Simulation summary

orthorhombic Sn₅Pd₆Ca₃ [Pmmn, #59] was studied in r2SCAN, where its mean atomic volume equals 21.0 Å³ per atom.
tetragonal MoZnSr₂O₆ [I4/m, #87] was studied in an optimally tuned hybrid with spin-orbit coupling, where its calculated E_gap equals 3.96 eV. Experiment gives it a band gap of 2.7 eV (powder, diffuse reflectance).
Within r²SCAN with spin-orbit coupling, hexagonal AgSrP [P6₃/mmc, #194] (temperature: 300, doping: 20) is found to have a transport effective mass of electrons for n = 10²⁰ cm⁻³ at 300 K of 0.65 m0, an n-type PF_max (300 K, τ = 10 fs) of 37.2 μW/(cm K²), a best-axis power factor S²σ at optimal electron doping at 300 K for a relaxation time of 10 fs of 51.3 μW/(cm K²), a conductivity effective mass at a hole concentration of 10²⁰ cm⁻³ and 300 K of 0.24 m0, a maximum p-type power factor at 300 K (τ = 10 fs) of 5.3 μW/(cm K²) and a doping-optimized p-type power factor along the most favorable axis at 300 K for a 10 fs scattering time of 7.4 μW/(cm K²).
tetragonal BeHg₄Se₅ [I4̄, #82] was studied in r²SCAN+rVV10, where its mean atomic volume equals 26.0 Å³ per atom.
Within r2SCAN, monoclinic Al₂Ca₅Si₃O₁₄ [C2/c, #15] is found to have an E_form of -3.26 eV/atom.
Fe4CoAlB2 [I4/mcm] was studied in r2SCAN, where its bulk modulus B equals 172 GPa.
The (112̄0) facet of rhombohedral GaCo₅Mn₄ [R3̄m, #166] (slab: large) was studied in RPBE, where its hydrogen adsorption energy calculated with the RPBE functional equals -0.65 eV, its nitrogen adsorption energy calculated with the RPBE functional equals -1.15 eV and its hydrogen adsorption energy minus nitrogen adsorption energy calculated with the RPBE functional equals 0.50 eV.
Within r2SCAN, monoclinic AlCaLiN₂ [P2₁/c, #14] is found to have an elastic shear modulus of 97 GPa and a Young's modulus (Y) of 228 GPa.
Within r²SCAN+rVV10, TbBiCl6 [Amm2] is found to have an elastic shear modulus of 17 GPa and a Young's modulus (Y) of 43 GPa.
A neutral Se vacancy in Cd3Se2S [Cc] (Se-rich) was studied in r²SCAN+rVV10, where its formation enthalpy equals 2.90 eV.
Within r2SCAN, the (112) facet of tetragonal Al₂UGe [P4/mmm, #123] is found to have a work function Φ of 3.55 eV.
monoclinic Ag₂CO₃ [P2₁/m, #11] was studied in HSE06, where its calculated smallest direct band-gap energy Eg,dir equals 2.81 eV, its calculated band-gap energy (incl. SOC) equals 2.05 eV, its ρ equals 5.57 g cm⁻³ and its decomposition energy ΔEd (compound minus competing phases) equals -62 meV/atom. In the lab, it shows an optical gap of 2.36 eV (from a Tauc plot for an indirect gap, at an unstated temperature, by diffuse reflectance, on a powder) and a density of 6.077 g/cm³ (monoclinic, 293 K).